According to HSE, Ag$_{2}$InGaTe$_{4}$ (I$\bar{4}$) (at 2 GPa) has an a-axis lattice constant of 6.363 angstrom, a lattice parameter c of 12.32 angstrom, a calculated density of 6.064 g/cm3, an average nearest-neighbor distance ⟨d$_{NN}$⟩ of 2.670 angstrom, a minimum first-shell distance around Ga of 2.613 angstrom and a distance from gallium to the furthest atom in its first coordination sphere of 2.613 angstrom. According to r2SCAN+D3(BJ)-ATM, Li$_{2}$Ga$_{2}$S$_{3}$Se (C2) has a mean atomic volume of 20 A^3/atom. According to PET-OMat-S (machine-learned potential), In4AlSb5 (I-4) (remark: without LO-TO splitting) has a highest Γ-point phonon frequency of 275 1/cm. At the vdW-DF2 level, Ni$_{2}$GaZn (P6$_{3}$/mmc) shows a mean atomic volume of 15 A^3/atom. At the HSE level, Ca4Ag3AuP4 (Imm2) shows a ΔH$_{f}$ of -0.8 eV per atom. Measurements on As2Se3 (P21/c) find a volume of 25.93 Å³/atom (diffraction). At the LDA level, As$_{2}$Se$_{3}$ (P$\bar{3}$m1) shows a mean atomic volume of 22 A^3/atom. According to HSE, ScIn$_{2}$AlN$_{4}$ (Amm2) has a computed energy band gap of 2.3 eV. At the HSE level, Sc$_{2}$HfO$_{5}$ (C2/c) shows a computed energy band gap of 5.8 eV. According to r²SCAN, In$_{4}$AlN$_{5}$ (Imm2) (+2.4% uniaxial strain along [010], other dimensions held) (remark: without LO-TO splitting) has a highest Γ-point phonon frequency of 652 1/cm. At the WC level, ZrMoC (P31m) shows a ΔH$_{f}$ of -0.5 eV per atom. According to optB88-vdW, InGa3P2Sb2 (P3m1) (+3% biaxial strain in the (0001) plane, other dimensions held) has an electronic density of states near the Fermi level (within about 0.2 eV) of 0.056 states/eV per atom. According to MACE-MPA-0 (machine-learned potential), Sc$_{4}$HfZrCo$_{6}$ (I4/mmm) has a compression modulus of 122 GPa. At the BEEF-vdW level, LiAg (R$\bar{3}$m) shows a ΔH$_{f}$ of -0.2 eV per atom. According to HSE, ScInAl$_{2}$O$_{6}$ (P$\bar{3}$m1) has a ΔH$_{f}$ of -2.9 eV per atom. According to r2SCAN+D3(BJ)-ATM, InBiTa$_{2}$O$_{8}$ (P$\bar{1}$) has an average high-frequency dielectric constant of 5.250 and a directionally averaged long-wavelength refractive index of 2.291. In the lab, unstrained ZnGeP2 (I-42d) shows a highest zone-centre phonon of 399 cm⁻¹ (optical phonon spectroscopy). According to GGA-PBEsol, ZnGeP$_{2}$ (P$\bar{4}$m2) (+2% biaxial strain in the (001) plane) (remark: without LO-TO splitting) has a highest Γ-point phonon frequency of 364 1/cm. According to r²SCAN, BaAl$_{2}$Zn$_{2}$ (I4/mmm) has a mean atomic volume of 22 A^3/atom. At the GGA-PBEsol level, Nb$_{7}$Au (P4/mmm) (remark: doubtful: the average over energy may be far from the value at the Fermi level itself, and can even change the other way) shows an electronic density of states near the Fermi level (within about 0.2 eV) of 0.885 states/eV per atom. According to r²SCAN, TaCoGe (F$\bar{4}$3m) has a static dielectric constant κ of 27. At the GGA-PBEsol level, triclinic Cu2ScAlS3Se (P1) shows a ΔH$_{f}$ of -0.9 eV per atom. At the WC level, kutnahorite (CaMnC$_{2}$O$_{6}$) (remark: doubtful: it includes the strain energy of another functional's geometry) shows a ΔH$_{f}$ of -1.9 eV per atom. At the PET-OMat-S (machine-learned potential) level, NdCuP$_{2}$ (I$\bar{4}$m2) (remark: without LO-TO splitting) shows a highest Γ-point phonon frequency of 393 1/cm. According to HSE, Pd$_{2}$NiIn$_{4}$ (R$\bar{3}$m) (remark: without LO-TO splitting) has a highest Γ-point phonon frequency of 194 1/cm. According to MACE-MPA-0 (machine-learned potential), YGaOSe$_{2}$ (P4/nmm) (remark: without LO-TO splitting) has a highest Γ-point phonon frequency of 477 1/cm.